Au5Cu3 in P4/mmm, (110) surface, 4.0 Å film by HSE06 -> density of states N(E) averaged over approximately E_F ± 0.2 eV 0.236 states/eV per atom
Ba3SiO5 in I4/mcm, zinc substitutional on silicon (ZnSi), 1 in 4 by DSH -> calculated maximum bandgap in the neighbourhood of the Fermi energy 4.025 eV, calculated energy gap between occupied and unoccupied states 2.229 eV, net μ_spin per cell 2 μB, largest local magnetic moment (spin contribution) 0.498 μB
YPdNiIn in F-43m, (110) surface, 9.3 Å film by N12 -> calculated bandgap 0.00 eV
RhNbO4 in P2/c by r2SCAN+D3(BJ) -> atomic volume 10.9 Å³/atom
YRh4Ge2 in P42/mnm by PBEsol -> density of states N(E) averaged over approximately E_F ± 0.4 eV 0.678 states/eV per atom
RhAs, (100) film, about 11 Å thick, with Zr for the outermost As by SOGGA -> density of states N(E) averaged over approximately E_F ± 0.2 eV 0.377 states/eV per atom
B3 AlP, tellurium substitutional on aluminum (TeAl), 3.7% Te by r²SCAN -> calculated maximum bandgap in the neighbourhood of the Fermi energy 0.357 eV, calculated energy gap between occupied and unoccupied states 0.000 eV [experiment: undoped AlP (F-43m): band gap = 2.45 eV (300 K, indirect absorption edge)]
BaMgAu in P-62m by PBEsol -> density of states N(E) averaged over approximately E_F ± 0.2 eV 0.760 states/eV per atom, Hill-averaged shear modulus G_H 12.11 GPa, E_Hill 32.82 GPa, c11 44.08 GPa, c12 31.06 GPa, c13 33.09 GPa
ordered Ga0.5Al1.5NAs in P3m1, silicon substitutional on arsenic (SiAs) (next to 4 Al), 1 in 8 by HSE06 -> density of states N(E) averaged over approximately E_F ± 0.4 eV 0.096 states/eV per atom
Rb2LiAlH6 in Fm-3m, cesium substitutional on rubidium (CsRb), 1 in 8 by PBEsol -> substitution energy 0.11 eV
MgCd4ZnTe6 in P3m1 by PBEsol -> bulk modulus B 41 GPa
ordered Ge1.5Si3.5C in P3m1, antimony substitutional on germanium (SbGe) (next to 1 Ge and 3 Si), 1 in 12 by PBEsol -> density of states N(E) averaged over approximately E_F ± 0.4 eV 0.156 states/eV per atom
ordered NaCdAs0.25P0.75 in P-43m by PBEsol -> Hill-averaged shear modulus G_H 28.56 GPa, E_Hill 71.77 GPa, Γ-point frequency of the computational cell's topmost phonon branch 273.1 cm⁻¹, mixing energy relative to NaCdAs and NaCdP in the F-43m structure 2.469 meV per atom, Poisson's ratio from the Hill-averaged bulk and shear moduli 0.256, longitudinal acoustic velocity (polycrystalline average) 4.380 km s⁻¹
ordered In0.25Al0.75As0.75Sb0.25(11-20) slab in P3m1, 10.4 Å film by PBEsol -> surface energy σ 0.55 J m-2
ZrWCoSi2(1 0 0) slab in I-4m2, 7.5 Å film by HSE06 (remark: doubtful: it includes the strain energy of another functional's geometry) -> surface energy σ 2.44 J m-2
ordered Zr2N2Te0.5Se0.5 in C2/m by r²SCAN -> atomic volume 16.1 Å³/atom